{"compound": "trigonal SrZn2As2", "space_group": "No. 164", "system": "Te_As defect, 1 out of 12", "method": "PBE", "remark": "doubtful", "energy of substitution [eV]": 0.23}
{"compound": "triclinic AlIn7Ga4As12", "space_group": "No. 1", "method": "PBE", "V/N [Å^3/atom]": 27.1}
{"compound": "orthorhombic ordered NbAs0.5P0.5(010) slab", "space_group": "No. 44", "system": "t_film = 3.4 Å", "method": "PBEsol", "conduction band minimum below the vacuum level [eV]": 4.85}
{"compound": "orthorhombic disilicon carbide(010) slab", "space_group": "No. 20", "system": "t_film = 7.3 Å", "method": "BLYP", "calculated band gap [eV]": 0.00}
{"compound": "wurtzite HgSe", "space_group": "P63mc", "system": "(11-20) surface, 4.3 Å film", "method": "LDA", "remark": "doubtful: it includes the strain energy of another functional's geometry", "γ_surf [J m-2]": 0.23}
{"compound": "corundum-type indium(III) oxide(0001) slab", "space_group": "No. 167", "system": "t_film = 4.8 Å", "method": "PBEsol", "γ_surf [J m-2]": 1.25}
{"compound": "NiAs-type chromium antimonide(11-20) slab", "system": "t_film = 6.0 Å", "method": "r2SCAN", "remark": "doubtful: it includes the strain energy of another functional's geometry", "γ_surf [J m-2]": 1.11}
{"compound": "orthorhombic disilicon dinitride oxide", "space_group": "No. 36", "method": "PBE", "VRH shear modulus G [GPa]": 93.96, "Young's modulus (Voigt–Reuss–Hill average) [GPa]": 227.5, "VRH Poisson's ratio": 0.211, "longitudinal sound speed in the polycrystalline material [km/s]": 9.688, "speed of sound (shear waves, polycrystal) [km/s]": 5.864, "Θ_D (elastic) [K]": 838.8, "experiment": "shear modulus = 90.6 GPa (polycrystal, 100% dense, ultrasonic pulse-echo overlap and resonance), Young's modulus = 222 GPa (ceramic, hot pressed with 5 wt% MgO, 99% dense), Poisson's ratio = 0.2 (ceramic, hot pressed with 5 wt% MgO, 99% dense)"}